DFT results

DFT (r2SCAN) run on YSc2N3 (yttrium scandium nitride) (space group C2/m, no. 12), (100) plane strained biaxially by +2% finished: half-trace of the in-plane stress tensor (compression negative) = 8.406 GPa
PBE+D3(BJ) run on trigonal Te (space group P3121), at 3 GPa (remark: without LO-TO splitting) finished: ω_max(Γ) = 129 cm^-1 [measured: Te (trigonal, P3121) at ambient pressure: highest zone-centre phonon 140 cm⁻¹ (300 K, Raman scattering)]